First-principles data

SrAlGe (P-6m2, #187) / SevenNet-l3i5 (machine-learned potential) / formation energy -0.48 eV/atom
YGa<sub>3</sub>O<sub>6</sub> (R3, #146) / SevenNet-l3i5 (machine-learned potential) / formation energy -2.20 eV/atom
MoSeTe (R3m, #160) / PBE+rVV10L (remark: doubtful: it includes the strain energy of another functional's geometry) / formation energy -0.44 eV/atom
Si5C3SnGe (Cm) / PET-OMat-S (machine-learned potential) / formation energy 0.26 eV/atom
CsH<sub>2</sub>PO<sub>4</sub> (P2<sub>1</sub>/m, #11) / r2SCAN+D4 / formation energy -1.98 eV/atom [measured: formation enthalpy -374 kcal/mol (298 K)]
Pt<sub>2</sub>GeSi (Pmn2<sub>1</sub>, #31) / PBE / formation energy -0.56 eV/atom
HfZrGe<sub>2</sub>O<sub>8</sub> (P422, #89) / PBEsol / formation energy -2.63 eV/atom
HfZrO4 (Cmmm) / PBEsol / formation energy -3.56 eV/atom
LaSc7 (P-6m2) / LDA (remark: doubtful: it includes the strain energy of another functional's geometry) / formation energy 0.08 eV/atom
CuAuSn (I4/mmm, #139) / LDA / formation energy -0.07 eV/atom
Li<sub>2</sub>AgCu<sub>2</sub>Cl<sub>5</sub> (C2/m, #12) / MACE-MPA-0 (machine-learned potential) / formation energy -1.05 eV/atom
CoAu (P4/mmm) / r2SCAN (remark: doubtful: it includes the strain energy of another functional's geometry) / formation energy 0.22 eV/atom
GaAlO<sub>3</sub> (R32, #155) / PBEsol / formation energy -2.54 eV/atom
HfSnGe<sub>4</sub>Si<sub>2</sub>O<sub>16</sub> (Cm, #8) / PBEsol / formation energy -2.20 eV/atom
SnC<sub>2</sub>Si<sub>9</sub> (Cm, #8) / PBE (remark: doubtful: it includes the strain energy of another functional's geometry) / formation energy 0.39 eV/atom
Pb<sub>2</sub>Si<sub>4</sub>C<sub>5</sub>Ge (Cm, #8) / PBEsol / formation energy 0.52 eV/atom
Pd<sub>3</sub>PtAl<sub>3</sub>Ge (R3, #146) / PW91 (remark: doubtful: it includes the strain energy of another functional's geometry) / formation energy -0.78 eV/atom
Si<sub>5</sub>C<sub>3</sub>Sn<sub>2</sub> (Cm, #8) / MACE-MPA-0 (machine-learned potential) / formation energy 0.17 eV/atom
HfSnSe<sub>2</sub>S<sub>2</sub>, nanosheet / PET-MAD-S 1.6+D3(BJ) (machine-learned potential) / formation energy -1.00 eV/atom
Ni<sub>3</sub>Sn<sub>4</sub> (C2/m, #12) / PBE / formation energy -0.23 eV/atom [measured: formation enthalpy -168 kJ/mol]
Li<sub>3</sub>AlGa<sub>2</sub>O<sub>6</sub> (C2/m, #12) / PBEsol / formation energy -2.32 eV/atom
HfSnO<sub>4</sub> (I4<sub>1</sub>/a, #88) / PBEsol (remark: doubtful: it includes the strain energy of another functional's geometry) / formation energy -2.58 eV/atom
Cs<sub>4</sub>Sn<sub>3</sub>PbI<sub>12</sub> (Im-3m, #229) / PBEsol / formation energy -1.12 eV/atom
La<sub>2</sub>ScAlO<sub>6</sub> (I4/m, #87) / PBEsol / formation energy -3.52 eV/atom